Calculated properties

ordered In₀.₇₅Ga₀.₂₅Se, freestanding sheet / r²SCAN (remark: doubtful) / E_vac − E_CBM 4.05 eV
W₂MoS₅Se (Cm, monoclinic), freestanding sheet, 2-layer / PBE+D3(BJ) / mean nearest-neighbour distance 2.418 Å / thickness t measured between outermost atomic centres 9.439 Å / average layer spacing d_avg 6.117 Å
ordered Mg₁.₅Zn₀.₅In(010) (P6̄2m, hexagonal), 14.9 Å thick layer / PET-MAD-S 1.6 (machine-learned potential) / surface energy γ 0.64 J/m²
In₃Ga₂N₂As₃ (Cm, monoclinic) / LAK (remark: doubtful: it includes the strain energy of another functional's geometry) / E_f -0.21 eV/atom
wurtzite cadmium(II) telluride(101̄0), 7.9 Å thick layer / RPBE+D3 / theoretical lowest direct bandgap 1.522 eV [lab value: CdTe (P63mc): band gap 1.47 eV (film, UV-Vis absorption)]
Ga₂AlB₂P₅ (Cm, monoclinic), substitutional As impurity at the P site (next to 4 Ga), substituted fraction x = 1/15 / HSE06@PBE / theoretical widest gap in the density of states around EF 1.388 eV / theoretical energy gap between occupied and unoccupied states 1.388 eV
Al₃PAs₂(100) (I4̄m2, tetragonal), 9.9 Å thick layer / GGA-PBEsol / mean nearest-neighbour distance 2.399 Å / extent of the slab's atomic coordinates along the surface normal 8.465 Å / minimum nearest-neighbour distance 2.339 Å
Ag (Fm-3m), (111) surface, 7.2 Å film / GGA-PBEsol (remark: doubtful: it includes the strain energy of another functional's geometry) / surface energy γ 1.04 J/m² [lab value: Ag (Fm-3m): mean surface energy 1.12 J/m² (polycrystal)]
BiSbSeTe₂ (R3m, rhombohedral), +1.5% biaxial strain in the (0001) plane / r²SCAN+D4 (remark: doubtful: the k-points may have missed a band edge, or a crossing of bands) / theoretical energy gap between occupied and unoccupied states 0.151 eV
Nb₂W₃S₅Se₅ (Cm, monoclinic), freestanding sheet, 2-layer / r²SCAN (remark: doubtful) / E_vac − EF 5.50 eV
thallium gallium ditelluride (TlGaTe₂) (I4/mcm, tetragonal) / GGA-PBEsol / volume per atom 29.5 Å^3/atom [lab value: volume 30.48 Å³/atom (diffraction)]
Hf₃Se₅S (P31m, trigonal), freestanding sheet, 1 ML / MACE-MPA-0+D3(BJ) (machine-learned potential) / cleavage energy 0.44 J/m²
zinc-blende gallium monoarsenide (F4̄3m, cubic) / PW91 / theoretical energy gap between occupied and unoccupied states 0.114 eV
NbReGe4 (C2/m), (100) surface, 16.5 Å film / GGA-PBEsol / theoretical VBM–CBM gap 0.00 eV
AlOCl (Pmmn), sheet, 1 layer / optB86b-vdW / theoretical lowest direct bandgap 6.203 eV
TaNbCN (R3m, rhombohedral) / GGA-PBEsol / lattice parameter a 3.125 Å / unit-cell parameter c 15.37 Å
Mg₆SeTe₅ (P3m1, trigonal) / GGA-PBE / lattice parameter a 4.549 Å / unit-cell parameter c 22.18 Å
ordered Sc₀.₈In₀.₂N (I4/m, tetragonal) / PET-OMat-S (machine-learned potential) / E_f -1.50 eV/atom
HfTi₂N₃ (P3̄m1, trigonal), substitutional Se impurity at the N site (next to 3 Hf and 3 Ti), substituted fraction x = 1/12 / GGA-PBE (remark: doubtful) / ΔE_sub 4.90 eV
MoReS₄ (Cm, monoclinic), freestanding sheet, 1 ML / PBE+D3(BJ) / E_vac − EF 4.48 eV
MoGeSi (I4mm, tetragonal), substitutional Ga impurity at the Si site, substituted fraction x = 1/9 / DFT-LDA (remark: doubtful) / density of states within about 0.4 eV of the Fermi energy 0.209 states/eV per atom
CoNi₂Cu(110) (Pmm2, orthorhombic), 4.0 Å thick layer / GGA-PBEsol / density of states within about 0.2 eV of the Fermi energy 1.276 states/eV per atom / spin polarization near the Fermi level -68.90 % / highest spin magnetic moment among all atomic sites 1.835 μ_B
TaNb3S4Se4 (P3m1), N substituting for S (site 1 of 4), 25% N / PBE+D3(BJ) / lattice parameter a 3.325 Å / unit-cell parameter c 23.49 Å / ⟨dNN⟩ (dopant site, 3-fold coordination) 2.084 Å / volumetric strain based on volume per atom -4.132 %
α-HGaO2 (Pnma), (010) surface, 7.4 Å film / GGA-PBE (remark: doubtful: it includes the strain energy of another functional's geometry) / surface energy γ 1.33 J/m²
N-phase sodium metaniobate(112̄0), 5.4 Å thick layer / GGA-PBE / E_vac − E_CBM 2.18 eV
HfNbS₄ (P3̄m1, trigonal) / DFT-LDA / density of states within about 0.4 eV of the Fermi energy 0.349 states/eV per atom
nickel monosilicide (NiSi), (100) surface slab, thickness ~10 Å, Al replacing the outermost Si atoms / DFT-LDA / density of states within about 0.2 eV of the Fermi energy 0.439 states/eV per atom
Ge₂SbAlS₅ (P3m1, trigonal), freestanding sheet, 2-layer / rev-vdW-DF2 / cleavage energy 0.43 J/m²
germanium(II) sulfide (GeS), neutral Ge antisite on the S site in a sheet, 32-atom simulation cell / r²SCAN / thickness t measured between outermost atomic centres 3.080 Å / average nearest-neighbor outward relaxation at the defect site 0.118 Å / maximum atomic displacement in the host lattice 0.347 Å
InAlP2 (P-4m2), (100) surface, 18.0 Å film / GGA-PBEsol / surface energy γ 0.82 J/m²
monoclinic hafnium(IV) oxide(001), 10.3 Å thick layer / LAK (remark: doubtful: it includes the strain energy of another functional's geometry) / surface energy γ 1.60 J/m²
TaTiZnSi (Fmmm, orthorhombic) / GGA-PBE / density of states within about 0.4 eV of the Fermi energy 0.554 states/eV per atom